Computed values

Task: estimate the DFT-PBE result for orthorhombic GaIn2NSb2 [Imm2].
Answer: average DOS within approximately ±0.2 eV of the Fermi level 0.415 states/eV per atom

Task: estimate the DFT-PBE result for rhombohedral Ga2In2PSb3 [R3m].
Answer: ΔHf -0.10 eV/atom

Task: estimate the DFT-r2SCAN result for cubic RbPbBr3 [Pm-3m].
Answer: CBM effective mass 0.22 mₑ

Q: What does DFT-PBEsol give for hexagonal tungsten trioxide [P6/mmm] (+2% strain applied along the [1-100] axis)?
A: The energy relative to the unstrained structure is 6.449 meV per atom and the σ_uniaxial (tensile > 0) is 7.137 GPa.

Task: estimate the DFT-PBE result for monoclinic La3O10Re2 [C2/m] ((001)-plane biaxial strain: -1.5%) (remark: doubtful: the average over energy may be far from the value at the Fermi level itself, and can even change the other way).
Answer: average DOS within approximately ±0.4 eV of the Fermi level 0.189 states/eV per atom

Task: estimate the PET-OMat-S (machine-learned potential) result for trigonal Al2CGeMg [P3m1] (-1.2% strain applied along the [0001] axis).
Answer: energy relative to the unstrained structure 0.605 meV per atom and σ_uniaxial (tensile > 0) -1.052 GPa

Task: estimate the DFT (LDA) result for trigonal GeSi2 [P-3m1] ((0001)-plane biaxial strain: -2%).
Answer: mean atomic volume 19.6 A^3/atom

Task: estimate the LAK result for westerveldite (iron arsenide) ((100)-plane biaxial strain: +1.5%).
Answer: total magnetic moment per atom 0.00 μB/atom

Task: estimate the PBE+D3(BJ) result for trigonal silver indium telluride [P3m1].
Answer: electronic density of states at the Fermi level N(EF) 0.154 states/eV per atom and ⟨vF⟩ 2.297 10⁵ m/s

Q: What does PET-OMat-S (machine-learned potential) give for Co2CuIn [P3m1]?
A: The elastic constant C44 is 48.59 GPa, the Voigt-Reuss-Hill Poisson ratio ν_VRH is 0.377, the polycrystalline P-wave velocity is 4.272 km s⁻¹, the S-wave velocity of the polycrystalline material is 1.899 km s⁻¹ and the Debye temperature ΘD from the average sound velocity is 263.3 K.

Task: estimate the DFT (LDA) result for trigonal NbS3SeW [P3m1] (remark: doubtful: it includes the strain energy of another functional's geometry).
Answer: ΔHf -1.01 eV/atom

Task: estimate the DFT (LDA) result for trigonal HfS4Ti [P-3m1] ((0001)-plane biaxial strain: -2%).
Answer: energy relative to the unstrained structure 9.082 meV per atom and average in-plane normal stress (+ tensile, − compressive) -3.584 GPa

Q: What does PBE0 give for tetragonal lead titanate [P4mm]?
A: The theoretical bandgap energy is 3.60 eV.

Q: What does DFT-r2SCAN give for orthorhombic GeSn [F222]?
A: The ΔHf is 0.29 eV/atom.

Q: What does SevenNet-0 (machine-learned potential) give for rhombohedral GeSi9 [R3m] (+1% strain applied along the [1-100] axis)?
A: The energy relative to the unstrained structure is 0.772 meV per atom and the σ_uniaxial (tensile > 0) is 1.190 GPa.

Q: What does DFT-PBE give for Hf5CN4 [I4/mmm] (-1.5% uniaxial strain along [110])?
A: The mean strain normal to the load axis is 0.245 %.

Q: What does DFT (LDA) give for ZnMnSeTe [R-3m] (spins alternating (10-10) planes)?
A: The total magnetic moment per atom is 0.00 μB/atom.

Task: estimate the SevenNet-l3i5 (machine-learned potential) result for orthorhombic MgO4SnZn [Imma] ((001)-plane biaxial strain: +1.6%).
Answer: energy relative to the unstrained structure 2.542 meV per atom and average in-plane normal stress (+ tensile, − compressive) 2.094 GPa

Task: estimate the DFT-r2SCAN result for orthorhombic Cr3N2Ti [Imm2].
Answer: ρ_calc 6.462 g/cm^3, average nearest-neighbor distance 1.976 angstrom, unit-cell parameter a 3.961 angstrom, unit-cell parameter b 3.999 angstrom, c lattice constant 7.522 angstrom and mean Cr-site bond distance (CN = 3) 1.994 angstrom

Task: estimate the WC result for Y3Sc2InAs6 [P3m1].
Answer: average DOS within approximately ±0.4 eV of the Fermi level 0.197 states/eV per atom

Q: What does rSCAN give for a sheet of FeCoO4?
A: The total magnetic moment per atom is 0.50 μB/atom.

Task: estimate the PET-MAD-S 1.6 (machine-learned potential) result for triclinic Cl4P4W6Y [P-1] (-0.8% strain applied along the [010] axis).
Answer: energy relative to the unstrained structure 0.508 meV per atom and σ_uniaxial (tensile > 0) -1.088 GPa

Q: What does r2SCAN+rVV10 give for monoclinic As3BiS12Zr2 [Pm]?
A: The directionally averaged hole effective mass (harmonic mean) is 1.499 mₑ.

Task: estimate the DFT-PBE result for orthorhombic BMo3 [Cmcm].
Answer: mean atomic volume 13.3 A^3/atom

Task: estimate the DFT-PBE result for tetragonal CuNb2 [P4/mmm].
Answer: mean atomic volume 18.2 A^3/atom

Task: estimate the DFT-PBEsol result for monoclinic AsGa2In2P2Sb [Pm] (Pm-type order, 46% pairs of dissimilar atoms).
Answer: relative energy taking the Pm atomic ordering with 62% unlike-species pairs as zero 20.80 meV per atom

Task: estimate the DFT-PBE result for monoclinic Cu7NaO4 [C2/m] (strained +4.5% in shear between [010] and [001]).
Answer: average nearest-neighbor distance 1.886 angstrom, minimum distance from Cu to its nearest neighbors 1.832 angstrom and longest Cu–neighbour distance in the first coordination sphere 1.886 angstrom

Q: What does DFT-PBE give for tetragonal CaN2RbSc [P-4m2]?
A: The ΔHf is -0.60 eV/atom.

Task: estimate the DFT (LDA) result for a sheet of BiSbSe3 (+1.5% biaxial strain in its plane).
Answer: theoretical minimum direct energy gap 0.958 eV

Q: What does DFT-PBEsol give for monoclinic CoGeNi3Si3 [Pm] (remark: without LO-TO splitting)?
A: The highest optical phonon frequency at Γ is 417 cm-1.

Q: What does DFT-PBEsol give for orthorhombic nickel monosilicide [Pnma]?
A: The mean atomic volume is 11.8 A^3/atom.
In the lab, it shows a volume of 12.10 Å³/atom (diffraction).

Task: estimate the vdW-DF-cx result for orthorhombic N3NbTi2 [Cmmm].
Answer: average DOS within approximately ±0.4 eV of the Fermi level 0.416 states/eV per atom and relative energy E_rel (reference: I4/mmm ordering) -3.922 meV per atom